Computed values

According to LDA, a Zn$_{Si}^{0}$ center in AlZn$_2$CaSi (space group I$\bar{4}$m2) (pure-element reservoirs, 25-atom supercell) (remark: doubtful: it includes the strain energy of another functional's geometry) has a defect formation enthalpy ΔH$_f$ of -0.10 eV.
According to r²SCAN, a (11$\bar{2}$0) slab of AlRbPH (space group P6$_3$mc) (7.9 Å thick film) has an IP of 3.68 eV.
According to r²SCANh, a Ge$_{S}^{0}$ center (site 3 of 4) in LaKGeS$_4$ (space group P2$_1$) (28-atom simulation cell) has a computed largest energy gap near the Fermi level of 1.003 eV and a computed energy gap between occupied and unoccupied states of 0.954 eV. Experimentally, undoped LaKGeS4 (P21) has a band gap of 3.34 eV.
At the BLYP level, 211 MAX phase vanadium aluminum carbide shows a D(E) averaged from about 0.4 eV below to about 0.4 eV above E$_F$ of 0.560 states/eV per atom.